compound  space group  system  method  volume [Å³ per atom]  measured
AgCuIn₂Te₄  I4̄  pressurized to 3 GPa  OFR2  29.6  -
AgBiF₄  I4₁/amd  -  r²SCAN  15.1  -
BaLu₂Se₃  P3̄m1  -  MACE-MPA-0 (machine-learned potential)  26.6  -
4H-silicon carbide  -  +2.4% uniaxial strain parallel to [112̄0]  LDA  10.4  unstrained SiC (R3m): volume = 10.35 Å³/atom (diffraction)
ordered Sc₀.₂₅Al₀.₇₅N  P3m1  -0.5% isotropic strain within the (0001) plane  r²SCAN  11.3  -
rhombohedral lanthanum aluminate  R3̄c  +1.6% uniaxial strain parallel to [0001]  MS1  11.1  unstrained LaAlO3 (R-3c): volume = 11.05 Å³/atom (diffraction)
Be₂ZnSe₃  Cc  +2.4% isotropic strain within the (001) plane  r²SCAN  19.6  -
LaZnAl  Imm2  -  r²SCAN+SOC  23.0  -
ZrPd2Zn  I4/mmm  -  r²SCAN+SOC  16.0  -
alpha-Ti  P63/mmc  -1% uniaxial strain along [0001]  LDA  16.1  unstrained Ti (P63/mmc): volume = 17.64 Å³/atom (diffraction)
LuNi₄Al  F4̄3m  -  rMS-RPBEl  13.2  -
La4Pd3O8  I4/mmm  -  PBEsol  14.3  -
L12 PdCu₃  -  -  r²SCAN+rVV10  12.3  volume = 12.56 Å³/atom (diffraction)
In4N3Sb  R3m  -  GFN1-xTB (tight binding)  18.5  -
GaAlB₂N₄  R3m  pressurized to 6 GPa  PBEsol  8.2  -
Sc₂FeCuCo₄C₂  I4/mmm  pressurized to 8 GPa  vdW-DF3-opt1  10.6  -